According to r2SCAN+U, KFeTi3O8 [Cm] has a bulk modulus of 138 GPa.

According to r2SCAN, Cr₂Rh₃ [#139] has an energy of formation of -0.13 eV per atom.

At the r2SCAN+DMFT at 600 K with a fixed double counting level, Fe2Co3 [I4/mmm] shows a magnetic ions' share of the states at the poorer edge of the gap by DMFT, taken as 0 if there is no gap or a wide band sets it of 0.00 %.

At the r2SCAN level, barium tritelluride (BaTe₃) [#113] shows an energy of formation of -1.07 eV per atom.

According to G0W0@HSE06, O₄TiV₂ [#65] (start: HSE06) has a band gap by G0W0 from HSE06 of 1.31 eV, a least direct gap within one spin by G0W0 from HSE06 of 1.34 eV, a splitting of the conduction edge between the spins by G0W0 from HSE06 of 0.00 eV and a splitting of the valence edge between the spins by G0W0 from HSE06 of 0.00 eV.

According to HSE06, NbV3O8 [P2/m] (remark: the magnetic order is undecided) has a net moment of 0.33 μB per atom.

According to HSE06, double perovskite Ba2FeMoO6 [Fm-3m] has a computed band gap of 0.00 eV.

At the HSE06 level, ferric selenite (Fe₂(SeO₃)₃) [#176] shows a volume of 14.8 Å³ per atom. Experimentally, Fe2(SeO3)3 (P63/m) has a volume of 14.04 Å³/atom (293 K, diffraction).

According to r2SCAN, Si₂TaZr₃ [#42] has a bulk modulus of 152 GPa.

According to r2SCAN, ordered Mg₃.₇₅Hg₀.₂₅In [#123] has a volume of 21.8 Å³ per atom.

According to r2SCAN, C₄CoSc₃ [#71] has a computed band gap of 0.00 eV. In the lab, it shows a band gap of 0 eV (a metal, no gap).

According to r2SCAN+rVV10, BaBi₂InLi [#119] has a density of 7.13 g/cm³, an energy above competing phases of -23 meV/atom, a cohesive energy of 3.03 eV/atom and a states at Fermi level of 0.02 per eV per atom.

At the r2SCAN level, Y12Co6Ge [Im-3] shows an energy of formation of -0.16 eV per atom.

At the r2SCAN+rVV10 level, Ag2InGaTe2Se2 [C2] shows a bulk modulus of 50 GPa.

According to r2SCAN, the AlFe₅Si₄(112) surface [#123] (non-spin-polarized) has a surface energy of 2.63 J/m².

At the r2SCAN level, CuGaSe₄Sn [#82] shows a volume of 25.1 Å³ per atom.

According to r2SCAN, Ge₂Sc₇Te₂ [#44] has a net moment of 0.00 μB per atom.

According to r2SCAN, the (110) surface plane of gittinsite (CaO₇Si₂Zr) has a surface energy of 1.51 J/m².

According to r2SCAN, NiSr₆ [#62] has an energy of formation of 0.00 eV per atom.

At the r2SCAN level, AsCsO₆Te [#149] shows a volume of 16.8 Å³ per atom.

According to r2SCAN, BaO₃Sb [#225] has a shear modulus of 68 GPa and a Young's modulus of 175 GPa.

At the r2SCAN level, FeNPt₂ [#129] shows an energy of formation of 0.13 eV per atom.

According to r2SCAN+rVV10, AsCuGa₂Te₂ [#119] has a net moment of 0.00 μB per atom.

According to r2SCAN, the CMn₃Nb₃(112) surface [#109] has a surface energy of 2.47 J/m².

According to r2SCAN+rVV10, HfTi2N4 [Cmcm] has a net moment of 0.00 μB per atom.

At the r2SCANh level, Gd₃NSe₃ [#62] shows a band gap by r2SCANh of 1.96 eV and an excess of the least direct gap over the band gap by r2SCANh of 0.00 eV.

At the r2SCAN level, ordered Hf₀.₅Zr₁.₅C [#166] shows a volume of 17.2 Å³ per atom.

According to PBEsol+DMFT at 600 K with a fixed double counting, CNi₂Ti₄ [#227] (double counting: fixed, bands: pbesol, kelvin: 600) has a magnetic ions' share of the states at the poorer edge of the gap by DMFT, taken as 0 if there is no gap or a wide band sets it of 0.00 %.

At the r2SCAN level, the Ca₂FeNdO₆(001) surface [#7] (remark: may be polar) shows a surface energy of 1.21 J/m².

At the r2SCAN+D4 level, ISe₄V [#15] shows a largest atomic moment of 0.80 μB, a magnetisation of 0.00 T, a size of the spin polarisation at Fermi level of 0.00 % and a lead of parallel spins over the best other order of -22 meV per magnetic atom.

At the r2SCAN level, AlCu₂Nd [#194] shows a volume of 18.9 Å³ per atom.

According to r2SCAN, AlCoDy₄ [#216] has a volume of 24.1 Å³ per atom.